S₈Sn₂WZr in C2/m, #12 (shear strain of +2.25% between the [010] and [001] directions) was studied in LDA, where its density of states within about 0.4 eV of the Fermi level equals 0.381 states/eV per atom, its energy relative to the unstrained cell equals 0.585 meV/atom and its shear stress equals 0.377 GPa.
MoS₄V in P3̄m1, #164 (-1% uniaxial deformation along [11̄00]) was studied in LDA, where its density of states within about 0.4 eV of the Fermi level equals 0.388 states/eV per atom and its largest spin moment on one atom equals 0.000 μB.
InB5N6 in P-6m2 was studied in LDA (remark: doubtful), where its density of states within about 0.4 eV of the Fermi level equals 0.072 states/eV per atom.
CoPt₃Si₈ in R3̄m, #166 was studied in SCAN, where its density of states within about 0.4 eV of the Fermi level equals 0.145 states/eV per atom.
Co₃S₄ in Fd3̄m, #227 (+1.5% equibiaxial strain in (110), other strain components zero) was studied in r2SCAN, where its density of states within about 0.4 eV of the Fermi level equals 0.687 states/eV per atom.
Within PBEsol, spinel MnO₄Ti₂ is found to have a density of states within about 0.4 eV of the Fermi level of 0.518 states/eV per atom, a spin polarisation near the Fermi level of -33.94 % and a largest spin moment on one atom of 4.076 μB.
Within PBE, Al₂C₄Ti₃V₃ in P3m1, #156 is found to have a density of states within about 0.4 eV of the Fermi level of 0.392 states/eV per atom.
CoNi4Si10 in Immm was studied in r2SCAN, where its density of states within about 0.4 eV of the Fermi level equals 0.187 states/eV per atom.
C₅Ge₃Si₄Sn₄ in P3m1, #156 ((0001) plane strained biaxially by +2.4%) was studied in r²SCAN+rVV10, where its density of states within about 0.4 eV of the Fermi level equals 0.145 states/eV per atom.
Co₄NbTi in R3̄m, #166 was studied in r2SCAN, where its density of states within about 0.4 eV of the Fermi level equals 1.328 states/eV per atom.
CdI2-type FeI₂ ((0001) plane strained biaxially by +3%) was studied in r2SCAN, where its density of states within about 0.4 eV of the Fermi level equals 0.779 states/eV per atom and its largest spin moment on one atom equals 3.604 μB. Measurements on unstrained FeI2 (P-3m1) find an ordered moment of 3.7 μB (for Fe).
Within PBEsol, Ge₃LiSr₂ in Pnnm, #58 (-2% uniaxial deformation along [010]) is found to have a density of states within about 0.4 eV of the Fermi level of 0.250 states/eV per atom, an energy relative to the unstrained cell of 2.493 meV/atom and a uniaxial stress, positive in tension of -1.665 GPa.
AgInO in C2/m, #12 was studied in PBE, where its density of states within about 0.4 eV of the Fermi level equals 0.183 states/eV per atom.
Within PBE, Mn5Si3 in P63/mcm (+3% biaxial strain in the (0001) plane) is found to have a density of states within about 0.4 eV of the Fermi level of 1.170 states/eV per atom, an energy relative to the unstrained cell of 30.02 meV/atom and a mean in-plane stress, positive in tension of 13.74 GPa.
GeHfSi₇Ti₇ in Pm, #6 (at 1.5 GPa) was studied in PBE, where its density of states within about 0.4 eV of the Fermi level equals 0.401 states/eV per atom.
C₃Cr₂N₃Zr₄ in P4mm, #99 (without spin polarization) was studied in PBEsol, where its density of states within about 0.4 eV of the Fermi level equals 0.718 states/eV per atom.
Within MS2, LiFe6SnGe3 in R3m (-2.4% biaxial strain in the (0001) plane, other dimensions held) is found to have a density of states within about 0.4 eV of the Fermi level of 0.490 states/eV per atom, a spin polarisation near the Fermi level of -53.19 % and a largest spin moment on one atom of 1.637 μB.
C₂NbSi in P3m1, #156 was studied in WC, where its density of states within about 0.4 eV of the Fermi level equals 0.245 states/eV per atom.
PbSi5C3Ge3 in P3m1 (+1.5% uniaxial strain along [1-100]) was studied in PBEsol, where its density of states within about 0.4 eV of the Fermi level equals 0.112 states/eV per atom, its energy relative to the unstrained cell equals 1.638 meV/atom and its uniaxial stress, positive in tension equals 2.132 GPa.
CNTaW in P3m1, #156 was studied in WC, where its density of states within about 0.4 eV of the Fermi level equals 0.286 states/eV per atom.
Pt5Te4 in P21/c (on the lattice of Pt5Se4) was studied in r2SCAN, where its density of states within about 0.4 eV of the Fermi level equals 0.289 states/eV per atom.
Ti3Ta3Al2C4 in P-3m1 (+2.4% biaxial strain in the (0001) plane) was studied in PBEsol, where its density of states within about 0.4 eV of the Fermi level equals 0.323 states/eV per atom.
Within PBE, Zr4V4W3Re in C2/m (+1% uniaxial strain along [100]) (remark: doubtful) is found to have a density of states within about 0.4 eV of the Fermi level of 0.966 states/eV per atom.
Within WC, Hf₂N₇Ti₅ in C2/m, #12 (C2/m ordered phase, 52% dissimilar pairs) is found to have a density of states within about 0.4 eV of the Fermi level of 0.417 states/eV per atom.